Computed values

Au4 Ga3 (I4/mmm) / DFT (r2SCAN) / electronic density of states near the Fermi level (within about 0.2 eV) 0.212 states/eV per atom
Cd2 In1 K1 Te4 (I-42m) / MACE-MPA-0 (machine-learned potential) / stiffness matrix element C44 9.05 GPa / ω_max(Γ) of the simulation cell 165.3 cm⁻¹ / Poisson's ratio (Hill) 0.389 / polycrystalline longitudinal sound velocity 2.537 km s⁻¹ / S-wave velocity of the polycrystalline material 1.082 km s⁻¹ / elastic-constant Debye temperature TD 106.3 K
KSbS2 (C2/c), +0.75% uniaxial strain along [010] / DFT (r2SCAN) / minimum optical phonon frequency ω_min at the Γ point (imaginary modes negative) 50.09 cm⁻¹ / lattice thermal conductivity at 300 K, averaged over x, y and z 1.362 W/m·K / mean phonon thermal conductivity κph at 300 K, excluding phonon-isotope scattering 1.366 W/m·K; vs experiment: unstrained KSbS2 (C2/c): thermal conductivity 1.58 W/(m K) (300 K)
Al1 As4 B1 Ga1 In1 (I-4) / DFT (r2SCAN) (remark: doubtful) / average electron effective mass 0.23 mₑ
Pb1 S1 Se1 Sn1 (C2/m) / SevenNet-0 (machine-learned potential) / B0 47 GPa
Al5PSb4 (I-4), +2.4% biaxial strain in the (001) plane / DFT (PBEsol) / volume 27.9 A^3/atom
CuAu-type CuInS2 / DFT (PBEsol) / volume 20.8 A^3/atom; vs experiment: CuInS2 (I-42d): volume 21.20 Å³/atom (diffraction)
Be3 Cd1 Te4 (Pmm2) / PET-OMat-S (machine-learned potential) / G_Hill 28.19 GPa / Young's modulus (Voigt–Reuss–Hill average) 70.98 GPa / Poisson's ratio (Hill) 0.259 / polycrystalline longitudinal sound velocity 4.062 km s⁻¹ / S-wave velocity of the polycrystalline material 2.316 km s⁻¹ / elastic-constant Debye temperature TD 259.8 K
I1 Sb1 Sr2 (R-3m) / DFT (r2SCAN) / theoretical density 4.363 g/cm^3 / mean nearest-neighbour distance 3.350 angstrom / a-axis lattice constant 4.862 angstrom / c-axis lattice parameter 23.64 angstrom / average Sr-site bond length (6 nearest neighbors) 3.439 angstrom
Ba1 O1 Te1 Zn1 (P3m1) / DFT (PBEsol) / average electron effective mass 0.16 mₑ
Ca1 P1 Pd2 Si1 (I4mm) / HISS / electronic density of states near the Fermi level (within about 0.2 eV) 0.298 states/eV per atom
Co1 Ru1 Ta4 (I422) / PET-OMat-S (machine-learned potential) / heat of formation -0.16 eV/atom